First-principles data

tetradymite-type Sb2SeTe2, +1.5% uniaxial strain along [11-20]
functional: PBE+D3(BJ)
remark: without LO-TO splitting
highest Γ-point phonon frequency: 178 cm⁻¹
observed: unstrained Sb2SeTe2 (rhombohedral tetradymite-type, R-3m): highest zone-centre phonon 168 cm⁻¹ (300 K, polarised micro-Raman)

LaAl6 (P4/nbm)
functional: MACE-MPA-0 (machine-learned potential)
remark: without LO-TO splitting
highest Γ-point phonon frequency: 364 cm⁻¹